## EuCo9Si2 in I41/amd
PBE+U results
volume: 12.4 Å³/atom

## cubic perovskite potassium trifluoromagnesate, +1.2% biaxial strain in the (001) plane
GGA-PBE results
volume: 13.5 Å³/atom
lab value: unstrained KMgF3 (Pm-3m): volume 12.70 Å³/atom (diffraction)

## hcp nickel, +1.6% uniaxial strain along [1-100]
GGA-PBEsol results
volume: 10.5 Å³/atom
lab value: unstrained Ni (Fm-3m): volume 10.94 Å³/atom (diffraction)

## Li2BiSbS4 in Pmma, at 1 GPa
GGA-PBEsol results
volume: 20.4 Å³/atom

## HfNbO6Pb2 in Fm-3m
GGA-PBEsol results
volume: 13.6 Å³/atom

## Al2BN3 in P63mc, at 12 GPa
r²SCAN results
volume: 8.6 Å³/atom

## wurtzite AlN in P63mc, +1.5% biaxial strain in the (0001) plane
PBE+D3(BJ) results
volume: 10.6 Å³/atom
lab value: unstrained AlN (P63mc): volume 10.43 Å³/atom (diffraction)

## ordered Cd0.5Zn0.5O in P3m1, +0.75% biaxial strain in the (10-10) plane
PBEsol+U results
volume: 13.9 Å³/atom

## TiO2 (titanium(IV) oxide) in P3221, +2.4% biaxial strain in the (11-20) plane
PET-OMAD-S (machine-learned potential) results
volume: 19.9 Å³/atom
lab value: unstrained TiO2 (P42/mnm): volume 10.39 Å³/atom (diffraction)

## Ag3I2Na3O2 in P-4m2, -2% biaxial strain in the (001) plane
GGA-PBEsol results
volume: 19.0 Å³/atom

## CuNiPdSn in F-43m
PW91 results
volume: 14.9 Å³/atom

## AuIn4Pt in R-3m
SevenNet-l3i5 (machine-learned potential) results
volume: 23.8 Å³/atom